Experimentally, unstrained MgS (Fm-3m) has a volume of 17.61 Å³/atom (diffraction). Within MACE-MPA-0 (machine-learned potential), rock-salt magnesium monosulfide (Fm3̄m) ((001)-plane biaxial strain: +3%) is found to have a volume of 18.4 Å³/atom.